Relaxed structures from a DFT study of Bi on Cd's site in CdS (P63mc)

They can include metastable forms and reference structures, such as a clean host or a free molecule. Learned potentials proposed many of the starting structures, and made any amorphous part.

A periodic cell (BiCd23S24, charge +3), relaxed in r2SCAN+rVV10 with forces of up to 0.12 eV/Å left:
48
Lattice="8.2872 0 -6.7361 -4.1436 7.1769 -6.7361 4.1436 7.1769 6.7361" pbc="T T T"
Cd 2.016 8.326 -10.102
S 4.137 4.773 -7.586
S 2.078 8.338 -7.601
S 6.193 8.385 -7.61
Cd 4.02 2.449 -6.687
Cd 2.077 5.955 -6.711
Cd 6.091 6.048 -6.715
Cd 4.119 9.542 -6.699
Cd 0.109 9.613 -6.723
Cd 8.247 9.575 -6.714
Cd 6.195 13 -6.712
S 8.321 2.413 -4.266
S 4.177 2.437 -4.178
S -2.093 5.972 -4.183
S 2.083 6.025 -4.181
S 6.209 6.003 -4.218
S 0.026 9.59 -4.227
S 4.155 9.586 -4.194
S 8.265 9.572 -4.187
S 6.226 13.166 -4.22
Cd 0.024 4.804 -3.509
Cd 4.144 4.835 -3.371
Cd 8.271 4.914 -3.363
Cd -1.935 8.326 -3.374
Cd 2.097 8.412 -3.356
Cd 6.199 8.386 -3.353
Cd 8.262 11.949 -3.372
Cd 0.045 11.962 -3.378
Cd 4.173 11.958 -3.36
S 8.258 4.748 -0.865
S -0.01 11.952 -0.857
S 2.054 1.172 -0.843
S -0.005 4.77 -0.822
S 4.131 4.775 -0.848
S 6.208 8.346 -0.818
S 2.021 8.377 -0.82
S 10.359 8.368 -0.826
S 4.151 11.959 -0.825
Bi -0.002 2.381 -0.048
Cd 6.201 5.957 0.013
Cd 4.119 9.546 -0.011
Cd 2.059 13.004 0.045
Cd 2.179 6.043 0.05
S 6.252 5.971 2.545
S 2.098 5.968 2.559
S 4.158 9.572 2.557
Cd 2.057 8.384 3.215
Cd 6.25 8.367 3.212

A periodic cell (BiCd23S24, charge +1), relaxed in r2SCAN+rVV10 with forces of up to 0.11 eV/Å left:
48
Lattice="8.2872 0 -6.7361 -4.1436 7.1769 -6.7361 4.1436 7.1769 6.7361" pbc="T T T"
Cd 4.155 4.788 -10.089
Cd 2.018 8.343 -10.051
S 4.146 4.776 -7.561
S 2.066 8.351 -7.54
S 6.22 8.386 -7.535
Bi 8.27 2.383 -6.723
Cd 2.073 5.96 -6.721
Cd 6.159 6.018 -6.696
Cd 0.055 9.588 -6.683
Cd 4.133 9.558 -6.745
Cd 8.292 9.576 -6.716
Cd 6.186 13.076 -6.696
S 4.165 2.41 -4.21
S -2.078 5.991 -4.207
S 2.096 5.999 -4.193
S 6.221 5.984 -4.18
S 0.014 9.579 -4.17
S 4.155 9.578 -4.208
S 8.281 9.583 -4.188
S 6.227 13.161 -4.181
S 8.301 2.392 -4.015
Cd 0.015 4.812 -3.45
Cd 4.15 4.791 -3.357
Cd 2.103 8.39 -3.367
Cd 6.211 8.383 -3.372
Cd 4.155 11.954 -3.37
Cd 8.299 4.861 -3.315
Cd -1.995 8.341 -3.31
Cd 0.015 11.969 -3.348
S 2.188 1.131 -0.881
S -0.01 4.922 -0.888
S 10.221 8.282 -0.887
S 4.126 4.767 -0.829
S 8.25 4.775 -0.802
S 6.176 8.346 -0.836
S 2.064 8.394 -0.832
S 4.162 11.944 -0.833
S -0.012 11.964 -0.821
Cd 2.116 6.028 0.004
Cd 6.182 5.971 0.018
Cd 4.135 9.565 0
Cd 8.199 9.574 -0.001
Cd 2.087 13.083 0.003
S 2.087 5.968 2.529
S 6.222 5.972 2.546
S 4.15 9.576 2.554
Cd 2.063 8.368 3.289
Cd 6.241 8.37 3.29

A periodic cell (BiCd23S24, charge +2, atomic moments summing to 0.7 μB), relaxed in r2SCAN+rVV10 with forces of up to 0.12 eV/Å left:
48
Lattice="8.2872 0 -6.7361 -4.1436 7.1769 -6.7361 4.1436 7.1769 6.7361" pbc="T T T"
Cd 2.018 8.332 -10.097
S 4.131 4.78 -7.578
S 2.072 8.35 -7.586
S 6.2 8.383 -7.591
Cd 2.065 5.967 -6.723
Cd 6.122 6.031 -6.714
Cd 4.123 9.549 -6.725
Cd 0.081 9.605 -6.716
Cd 8.261 9.563 -6.726
Cd 6.196 13.036 -6.717
S 4.164 2.425 -4.195
S 8.304 2.404 -4.152
S -2.081 5.979 -4.198
S 2.09 6.013 -4.195
S 6.214 5.999 -4.205
S 0.024 9.585 -4.207
S 4.156 9.581 -4.207
S 8.273 9.577 -4.198
S 6.226 13.156 -4.21
Cd 0.023 4.807 -3.477
Cd 4.148 4.818 -3.368
Cd 8.286 4.882 -3.36
Cd -1.972 8.341 -3.366
Cd 2.101 8.4 -3.364
Cd 6.209 8.387 -3.36
Cd 0.037 11.967 -3.369
Cd 4.164 11.956 -3.367
Cd 8.282 11.955 -3.368
S 2.148 1.135 -0.87
S -0.009 4.872 -0.864
S 10.263 8.313 -0.865
S 4.136 4.778 -0.842
S 8.259 4.758 -0.849
S 2.043 8.381 -0.831
S 6.194 8.351 -0.828
S -0.008 11.947 -0.844
S 4.154 11.948 -0.833
Bi -0.01 2.38 -0.041
Cd 2.147 6.029 0.026
Cd 6.204 5.965 0.007
Cd 4.123 9.552 -0.01
Cd 8.184 9.607 0.026
Cd 2.07 13.041 0.023
S 2.098 5.972 2.542
S 6.241 5.973 2.536
S 4.153 9.575 2.549
Cd 2.06 8.38 3.256
Cd 6.242 8.368 3.253

A periodic cell (BiCd47S48, charge +1), relaxed in r2SCAN+rVV10:
96
Lattice="0 0 13.4722 12.4308 7.1769 0 0 14.3539 0" pbc="T T T"
Cd 2.117 6.042 0.002
Cd 8.189 9.577 0
Cd 2.088 13.069 0.004
Cd 6.213 13.148 0
Cd 10.291 13.209 0.019
Cd 8.277 16.736 0.004
Cd 12.417 16.746 -0.001
Cd 4.215 16.758 0.022
Cd 10.322 20.243 0.018
S 4.141 2.394 2.539
S 2.069 5.975 2.526
S 6.221 5.982 2.528
S 10.363 5.982 2.534
S 4.144 9.569 2.526
S 8.296 9.567 2.522
S 10.359 13.147 2.535
S 2.067 13.163 2.526
S 6.213 13.157 2.529
S 8.29 16.744 2.533
S 12.429 16.743 2.528
S 0.003 2.391 2.675
Cd 4.151 4.796 3.371
Cd 0.003 4.854 3.42
Cd 10.299 8.339 3.419
Cd 2.072 8.382 3.363
Cd 6.209 8.372 3.363
Cd 0.005 11.953 3.37
Cd 4.147 11.956 3.364
Cd 8.276 11.957 3.369
Cd 2.134 15.512 3.423
Cd 6.229 15.542 3.374
Cd 10.359 15.556 3.371
Cd 8.279 19.13 3.373
S 0.001 4.792 5.939
S 4.141 4.786 5.899
S 8.28 4.78 5.903
S 2.066 8.38 5.893
S 6.211 8.369 5.894
S 10.351 8.37 5.938
S 0.002 11.962 5.898
S 4.147 11.963 5.894
S 8.285 11.959 5.897
S 2.079 15.545 5.942
S 6.221 15.543 5.904
S 10.36 15.555 5.901
Cd 0 2.392 6.738
Cd 2.087 5.998 6.729
Cd 6.215 5.981 6.73
Cd 4.142 9.57 6.719
Cd 8.265 9.575 6.729
Cd 2.075 13.136 6.733
Cd 6.215 13.154 6.733
Cd 10.341 13.17 6.728
Cd 8.288 16.744 6.737
Cd 12.429 16.748 6.732
Cd 4.166 16.754 6.73
Cd 10.356 20.313 6.727
S 0 2.392 9.302
S 4.162 2.405 9.269
S 2.093 5.989 9.27
S 6.225 5.981 9.265
S 4.142 9.571 9.253
S 8.27 9.582 9.269
S 2.065 13.139 9.274
S 6.211 13.162 9.268
S 10.34 13.163 9.266
S 8.287 16.743 9.271
S 12.426 16.739 9.267
S 10.361 20.313 9.265
Cd 0.002 4.823 10.006
Cd 10.328 8.354 10.004
Cd 2.105 15.535 10.008
Cd 4.16 4.791 10.094
Cd 2.073 8.387 10.083
Cd 6.202 8.369 10.079
Cd 4.151 11.955 10.082
Cd 8.275 11.969 10.093
Cd 6.224 15.546 10.096
Cd 10.356 15.555 10.093
Cd 8.283 19.13 10.091
Cd 12.426 19.123 10.094
S 4.118 4.769 12.634
S 6.179 8.349 12.618
S 10.221 8.288 12.578
S 2.056 8.4 12.62
S 4.159 11.947 12.62
S 8.29 11.947 12.634
S 12.42 12.097 12.584
S 2.183 15.476 12.587
S 6.225 15.527 12.631
S 10.349 15.564 12.629
S 8.254 19.118 12.628
S 12.42 19.147 12.634
Cd 6.199 5.968 13.47
Cd 4.131 9.566 13.469
Bi 12.417 9.562 13.456

A periodic cell (BiCd47S48, charge +2, atomic moments summing to 0.7 μB), relaxed in r2SCAN+rVV10 with forces of up to 0.10 eV/Å left:
96
Lattice="0 0 13.4722 12.4308 7.1769 0 0 14.3539 0" pbc="T T T"
Cd 6.207 5.974 0.002
Cd 2.167 6.053 0.032
Cd 8.178 9.61 0.033
Cd 2.085 13.041 0.032
Cd 6.222 13.15 0
Cd 10.267 13.224 0.033
Cd 4.254 16.792 0.031
Cd 12.429 16.755 0
Cd 10.34 20.215 0.032
S 4.159 2.41 2.541
S 2.095 5.983 2.542
S 6.231 5.989 2.524
S 0.01 9.564 2.524
S 4.154 9.574 2.511
S 8.291 9.587 2.542
S 2.071 13.151 2.541
S 6.217 13.168 2.523
S 10.354 13.159 2.542
S 8.298 16.751 2.511
S 10.376 20.326 2.541
S 0.007 2.396 2.57
Cd 4.179 4.804 3.386
Cd 0.009 4.889 3.412
Cd 10.281 8.325 3.411
Cd 2.089 8.394 3.363
Cd 6.207 8.375 3.364
Cd 0.009 11.934 3.386
Cd 4.163 11.953 3.362
Cd 8.268 11.982 3.387
Cd 2.168 15.506 3.411
Cd 6.243 15.554 3.363
Cd 10.362 15.57 3.363
Cd 8.284 19.129 3.364
S 2.074 1.204 5.92
S 0.006 4.783 5.921
S 4.151 4.79 5.903
S 8.29 4.788 5.886
S 2.078 8.38 5.885
S 6.219 8.376 5.886
S 10.37 8.38 5.921
S 0.005 11.962 5.904
S 4.151 11.965 5.885
S 8.291 11.968 5.904
S 6.223 15.554 5.885
S 10.364 15.556 5.886
Cd 2.092 6.002 6.715
Cd 6.226 5.988 6.711
Cd 0.005 9.566 6.712
Cd 4.15 9.573 6.706
Cd 8.272 9.578 6.714
Cd 2.083 13.142 6.715
Cd 6.215 13.165 6.712
Cd 10.352 13.177 6.717
Cd 4.171 16.756 6.716
Cd 8.293 16.751 6.706
Cd 10.358 20.319 6.714
Cd 0.007 2.396 6.754
S 6.229 5.988 9.245
S 0.009 9.566 9.246
S 4.153 9.573 9.241
S 6.218 13.166 9.246
S 8.296 16.75 9.24
S 0.008 2.395 9.314
S 2.098 5.999 9.258
S 8.274 9.582 9.256
S 2.082 13.14 9.258
S 10.351 13.174 9.26
S 4.173 16.76 9.258
S 10.363 20.316 9.256
Cd 0.01 4.827 9.972
Cd 10.332 8.357 9.971
Cd 2.115 15.534 9.971
Cd 4.17 4.8 10.065
Cd 2.085 8.396 10.067
Cd 6.206 8.37 10.066
Cd 0.007 11.945 10.064
Cd 4.166 11.953 10.066
Cd 8.277 11.975 10.066
Cd 6.242 15.55 10.066
Cd 10.364 15.572 10.068
Cd 8.28 19.13 10.065
S 4.138 4.781 12.61
S 8.264 4.78 12.61
S 0.006 4.862 12.611
S 10.283 8.326 12.607
S 2.062 8.391 12.612
S 6.204 8.353 12.611
S 4.162 11.96 12.611
S 8.293 11.955 12.611
S 2.143 15.513 12.611
S 6.227 15.532 12.611
S 10.369 15.564 12.612
S 12.429 19.145 12.61
Bi 12.428 9.565 13.431
Cd 4.146 9.569 13.456
Cd 8.289 16.743 13.457

A periodic cell (BiCd23S24, charge +2, net moment 1 μB), relaxed in HSE06:
48
Lattice="8.2872 0 -6.7361 -4.1436 7.1769 -6.7361 4.1436 7.1769 6.7361" pbc="T T T"
Cd 2.008 8.325 -10.093
S 4.135 4.78 -7.577
S 2.076 8.355 -7.588
S 6.203 8.384 -7.589
Cd 2.069 5.972 -6.727
Cd 6.113 6.04 -6.708
Cd 0.094 9.608 -6.711
Cd 4.129 9.556 -6.725
Cd 8.267 9.564 -6.727
Cd 6.194 13.031 -6.711
S 4.163 2.421 -4.198
S 8.299 2.4 -4.186
S -2.083 5.983 -4.197
S 2.089 6.008 -4.197
S 6.213 5.995 -4.204
S 0.02 9.584 -4.206
S 4.152 9.577 -4.207
S 8.272 9.575 -4.196
S 6.226 13.155 -4.208
Cd 0.021 4.808 -3.489
Cd 4.146 4.814 -3.367
Cd 8.284 4.885 -3.356
Cd -1.97 8.341 -3.358
Cd 2.097 8.396 -3.363
Cd 6.204 8.386 -3.362
Cd 0.033 11.965 -3.368
Cd 4.162 11.951 -3.365
Cd 8.282 11.954 -3.367
S 2.128 1.15 -0.861
S -0.012 4.848 -0.857
S 8.262 4.763 -0.852
S 10.289 8.328 -0.858
S 4.136 4.777 -0.841
S 6.199 8.35 -0.827
S 2.048 8.38 -0.828
S -0.01 11.952 -0.842
S 4.155 11.953 -0.829
Bi -0.007 2.382 -0.045
Cd 2.154 6.034 0.027
Cd 6.206 5.965 0.007
Cd 4.131 9.557 -0.013
Cd 8.179 9.611 0.025
Cd 2.071 13.034 0.026
S 2.094 5.97 2.542
S 6.239 5.971 2.538
S 4.152 9.574 2.551
Cd 2.058 8.379 3.246
Cd 6.239 8.364 3.243

A periodic cell (BiCd23S24, charge +1), relaxed in HSE06:
48
Lattice="8.2872 0 -6.7361 -4.1436 7.1769 -6.7361 4.1436 7.1769 6.7361" pbc="T T T"
Cd 4.151 4.787 -10.092
Cd 2.025 8.346 -10.055
S 4.15 4.776 -7.561
S 2.073 8.354 -7.544
S 6.217 8.388 -7.54
Bi 8.271 2.384 -6.74
Cd 2.078 5.965 -6.723
Cd 6.158 6.023 -6.698
Cd 0.063 9.588 -6.689
Cd 4.135 9.56 -6.732
Cd 8.286 9.578 -6.719
Cd 6.186 13.075 -6.697
S 4.166 2.408 -4.212
S -2.08 5.993 -4.206
S 2.096 5.997 -4.193
S 6.222 5.983 -4.182
S 0.011 9.577 -4.175
S 4.152 9.576 -4.2
S 8.278 9.581 -4.189
S 6.226 13.163 -4.181
S 8.299 2.394 -4.054
Cd 0.012 4.816 -3.449
Cd 4.151 4.79 -3.358
Cd 2.097 8.387 -3.361
Cd 6.21 8.381 -3.365
Cd 0.012 11.967 -3.35
Cd 4.155 11.954 -3.364
Cd 8.295 4.852 -3.317
Cd -2.003 8.345 -3.314
S 2.181 1.136 -0.873
S -0.008 4.912 -0.881
S 10.229 8.287 -0.884
S 4.128 4.769 -0.828
S 8.253 4.772 -0.805
S 6.177 8.348 -0.828
S 2.064 8.395 -0.825
S 4.164 11.944 -0.826
S -0.011 11.968 -0.821
Cd 2.118 6.029 0.006
Cd 6.189 5.969 0.017
Cd 4.136 9.565 0.011
Cd 8.201 9.576 -0.001
Cd 2.088 13.081 0.004
S 2.082 5.964 2.53
S 6.223 5.97 2.547
S 4.15 9.575 2.566
Cd 2.057 8.364 3.287
Cd 6.245 8.367 3.292

A periodic cell (BiCd23S24, net moment 1 μB), relaxed in HSE06:
48
Lattice="8.2872 0 -6.7361 -4.1436 7.1769 -6.7361 4.1436 7.1769 6.7361" pbc="T T T"
Cd 4.186 4.795 -10.106
Cd 2.056 8.365 -10.02
S 4.172 4.761 -7.572
S 2.043 8.34 -7.508
S 6.208 8.39 -7.546
Cd -2.054 6.049 -6.785
Cd 2.09 5.94 -6.744
Cd 6.206 6.012 -6.72
Cd -0.046 9.528 -6.721
Cd 4.118 9.537 -6.733
Cd 6.226 13.046 -6.699
Bi 7.694 2.651 -6.542
S 4.172 2.38 -4.207
S -2.041 5.968 -4.24
S 2.149 5.982 -4.213
S 6.269 5.982 -4.19
S 0.057 9.575 -4.185
S 4.182 9.576 -4.197
S 8.298 9.589 -4.218
S 6.25 13.175 -4.177
S 8.358 2.362 -3.941
Cd 0.054 4.784 -3.488
Cd 4.205 4.769 -3.369
Cd 2.125 8.37 -3.369
Cd 6.249 8.377 -3.366
Cd 0.04 11.965 -3.358
Cd 4.176 11.963 -3.363
Cd 2.122 1.2 -3.284
Cd 8.324 4.822 -3.287
Cd -1.945 8.314 -3.34
S 0.038 5.01 -0.964
S 10.059 8.154 -0.992
S 2.011 1.251 -0.789
S 4.191 4.743 -0.838
S 8.257 4.753 -0.771
S 2.068 8.377 -0.833
S 6.131 8.354 -0.837
S 0.031 11.958 -0.828
S 4.146 11.96 -0.826
Cd 2.168 5.984 -0.026
Cd 6.212 5.986 0.037
Cd -0.002 9.567 -0.012
Cd 4.106 9.582 0.015
Cd 8.183 9.551 -0.001
S 2.1 5.927 2.497
S 6.246 6 2.566
S 4.183 9.544 2.55
Cd 2.084 8.342 3.24

A periodic cell (BiCd23S24, charge +3), relaxed in HSE06:
48
Lattice="8.2872 0 -6.7361 -4.1436 7.1769 -6.7361 4.1436 7.1769 6.7361" pbc="T T T"
Cd 1.98 8.3 -10.099
S 4.123 4.784 -7.579
S 2.074 8.356 -7.603
S 6.198 8.376 -7.605
Cd 4.015 2.467 -6.681
Cd 2.064 5.977 -6.716
Cd 6.072 6.052 -6.699
Cd 0.123 9.632 -6.708
Cd 4.126 9.553 -6.714
Cd 8.257 9.556 -6.716
Cd 6.202 12.988 -6.703
S 8.302 2.403 -4.279
S 4.16 2.43 -4.178
S -2.087 5.973 -4.178
S 2.084 6.017 -4.187
S 6.203 6.002 -4.209
S 0.028 9.59 -4.215
S 4.151 9.578 -4.204
S 8.267 9.569 -4.186
S 6.226 13.147 -4.215
Cd 0.027 4.795 -3.541
Cd 4.14 4.829 -3.363
Cd 8.275 4.931 -3.362
Cd -1.924 8.323 -3.362
Cd 2.099 8.403 -3.356
Cd 6.197 8.389 -3.352
Cd 4.166 11.947 -3.357
Cd 8.271 11.944 -3.364
Cd 0.045 11.964 -3.368
S 8.269 4.762 -0.868
S 2.026 1.196 -0.83
S -0.01 4.737 -0.824
S 4.144 4.784 -0.841
S 6.223 8.349 -0.82
S 2.034 8.366 -0.823
S 10.394 8.392 -0.822
S -0.011 11.937 -0.846
S 4.144 11.97 -0.823
Bi 0 2.386 -0.033
Cd 6.216 5.963 0.015
Cd 4.13 9.555 -0.045
Cd 2.194 6.042 0.055
Cd 2.052 12.991 0.056
S 6.248 5.97 2.546
S 4.154 9.573 2.523
S 2.101 5.974 2.561
Cd 2.066 8.394 3.194
Cd 6.23 8.364 3.189

A periodic cell (BiCd23S24, charge +3), relaxed in DD-RSH-CAM:
48
Lattice="8.2872 0 -6.7361 -4.1436 7.1769 -6.7361 4.1436 7.1769 6.7361" pbc="T T T"
Cd 1.984 8.302 -10.1
S 4.124 4.782 -7.579
S 2.075 8.355 -7.604
S 6.196 8.377 -7.606
Cd 4.017 2.465 -6.68
Cd 2.066 5.977 -6.715
Cd 6.074 6.051 -6.702
Cd 0.122 9.63 -6.711
Cd 4.126 9.553 -6.712
Cd 8.255 9.558 -6.716
Cd 6.201 12.99 -6.706
S 8.303 2.402 -4.294
S 4.162 2.431 -4.176
S -2.088 5.974 -4.177
S 2.083 6.019 -4.185
S 6.204 6.002 -4.211
S 0.028 9.59 -4.218
S 4.152 9.579 -4.201
S 8.266 9.568 -4.185
S 6.226 13.149 -4.217
Cd 0.026 4.795 -3.541
Cd 4.14 4.831 -3.364
Cd 8.274 4.928 -3.363
Cd -1.926 8.325 -3.364
Cd 2.098 8.405 -3.353
Cd 4.168 11.948 -3.355
Cd 8.269 11.944 -3.365
Cd 0.046 11.964 -3.369
Cd 6.196 8.387 -3.35
S 8.268 4.76 -0.87
S 2.016 1.202 -0.827
S -0.009 4.724 -0.823
S 4.142 4.783 -0.842
S 6.223 8.347 -0.816
S 2.032 8.365 -0.819
S 10.404 8.398 -0.82
S -0.011 11.939 -0.847
S 4.145 11.971 -0.82
Bi 0 2.386 -0.035
Cd 6.215 5.96 0.015
Cd 4.13 9.555 -0.043
Cd 2.192 6.04 0.056
Cd 2.052 12.993 0.056
S 6.25 5.97 2.547
S 4.155 9.573 2.526
S 2.101 5.973 2.563
Cd 2.066 8.393 3.194
Cd 6.231 8.364 3.189

A periodic cell (BiCd23S24, charge +2, net moment 1 μB), relaxed in DD-RSH-CAM:
48
Lattice="8.2872 0 -6.7361 -4.1436 7.1769 -6.7361 4.1436 7.1769 6.7361" pbc="T T T"
Cd 2.01 8.326 -10.094
S 4.136 4.779 -7.577
S 2.077 8.355 -7.588
S 6.202 8.384 -7.59
Cd 2.07 5.973 -6.727
Cd 6.114 6.04 -6.709
Cd 0.094 9.608 -6.712
Cd 4.13 9.556 -6.724
Cd 8.266 9.565 -6.727
Cd 6.194 13.032 -6.712
S 4.164 2.422 -4.197
S 8.299 2.399 -4.198
S -2.084 5.983 -4.196
S 2.088 6.009 -4.196
S 6.214 5.995 -4.205
S 0.02 9.584 -4.207
S 4.152 9.577 -4.205
S 8.272 9.574 -4.195
S 6.226 13.155 -4.208
Cd 0.02 4.808 -3.489
Cd 4.147 4.815 -3.368
Cd 8.284 4.883 -3.357
Cd -1.971 8.342 -3.358
Cd 2.096 8.397 -3.362
Cd 6.204 8.386 -3.361
Cd 0.033 11.965 -3.369
Cd 4.163 11.951 -3.364
Cd 8.282 11.953 -3.368
S 2.121 1.154 -0.858
S -0.011 4.84 -0.855
S 8.262 4.762 -0.853
S 10.295 8.332 -0.857
S 4.136 4.777 -0.841
S 6.199 8.349 -0.825
S 2.047 8.38 -0.826
S -0.01 11.952 -0.842
S 4.155 11.954 -0.827
Bi -0.007 2.382 -0.048
Cd 2.154 6.033 0.027
Cd 6.206 5.964 0.007
Cd 4.131 9.558 -0.013
Cd 8.18 9.611 0.025
Cd 2.07 13.035 0.026
S 2.094 5.969 2.543
S 6.24 5.971 2.539
S 4.152 9.574 2.553
Cd 2.058 8.379 3.245
Cd 6.24 8.364 3.243

A periodic cell (BiCd23S24, charge +1), relaxed in DD-RSH-CAM:
48
Lattice="8.2872 0 -6.7361 -4.1436 7.1769 -6.7361 4.1436 7.1769 6.7361" pbc="T T T"
Cd 4.151 4.788 -10.092
Cd 2.026 8.347 -10.055
S 4.151 4.775 -7.561
S 2.073 8.353 -7.543
S 6.217 8.389 -7.539
Bi 8.271 2.384 -6.74
Cd 2.079 5.964 -6.723
Cd 6.16 6.023 -6.699
Cd 0.062 9.587 -6.689
Cd 4.135 9.56 -6.733
Cd 8.286 9.579 -6.719
Cd 6.185 13.075 -6.697
S 4.167 2.408 -4.212
S -2.081 5.994 -4.207
S 2.096 5.998 -4.192
S 6.223 5.982 -4.182
S 0.01 9.576 -4.174
S 4.152 9.576 -4.2
S 8.278 9.581 -4.189
S 6.226 13.163 -4.181
S 8.299 2.394 -4.059
Cd 0.012 4.817 -3.449
Cd 4.151 4.79 -3.359
Cd 2.096 8.388 -3.361
Cd 6.21 8.381 -3.366
Cd 0.012 11.967 -3.351
Cd 4.155 11.954 -3.364
Cd 8.295 4.851 -3.316
Cd -2.004 8.345 -3.313
S 2.175 1.14 -0.872
S -0.009 4.906 -0.88
S 10.234 8.289 -0.883
S 4.127 4.768 -0.828
S 8.252 4.772 -0.804
S 6.176 8.348 -0.828
S 2.064 8.395 -0.824
S 4.165 11.944 -0.826
S -0.011 11.969 -0.821
Cd 2.117 6.029 0.005
Cd 6.188 5.969 0.017
Cd 4.136 9.565 0.012
Cd 8.201 9.575 -0.003
Cd 2.088 13.083 0.003
S 2.082 5.963 2.53
S 6.223 5.97 2.548
S 4.15 9.575 2.568
Cd 2.056 8.363 3.287
Cd 6.246 8.367 3.292

A periodic cell (BiCd23S24, net moment 1 μB), relaxed in DD-RSH-CAM with forces of up to 0.12 eV/Å left:
48
Lattice="8.2872 0 -6.7361 -4.1436 7.1769 -6.7361 4.1436 7.1769 6.7361" pbc="T T T"
Cd 4.187 4.791 -10.11
Cd 2.051 8.36 -10.02
S 4.169 4.761 -7.576
S 2.047 8.344 -7.51
S 6.208 8.387 -7.544
Cd -2.055 6.048 -6.784
Cd 2.094 5.945 -6.747
Cd 6.202 6.01 -6.717
Cd -0.047 9.53 -6.72
Cd 4.118 9.54 -6.734
Cd 6.227 13.052 -6.698
Bi 7.706 2.663 -6.548
S 4.168 2.378 -4.205
S -2.04 5.97 -4.236
S 2.149 5.978 -4.214
S 6.271 5.98 -4.188
S 0.056 9.568 -4.18
S 4.182 9.576 -4.196
S 8.296 9.582 -4.218
S 6.25 13.169 -4.176
S 8.34 2.368 -3.959
Cd 0.053 4.784 -3.485
Cd 4.206 4.766 -3.371
Cd 2.127 8.367 -3.37
Cd 6.245 8.375 -3.366
Cd 0.038 11.961 -3.359
Cd 4.172 11.961 -3.363
Cd 2.116 1.199 -3.282
Cd 8.326 4.823 -3.284
Cd -1.957 8.318 -3.34
S 0.031 5 -0.957
S 10.079 8.172 -0.979
S 2.013 1.249 -0.787
S 4.191 4.747 -0.838
S 8.262 4.757 -0.77
S 2.074 8.376 -0.833
S 6.142 8.355 -0.837
S 0.026 11.955 -0.828
S 4.151 11.963 -0.826
Cd 2.166 5.982 -0.031
Cd 6.214 5.987 0.038
Cd 0.001 9.564 -0.012
Cd 4.114 9.585 0.009
Cd 8.189 9.552 0.001
S 2.101 5.929 2.496
S 4.177 9.546 2.544
S 6.244 5.997 2.567
Cd 2.082 8.34 3.244
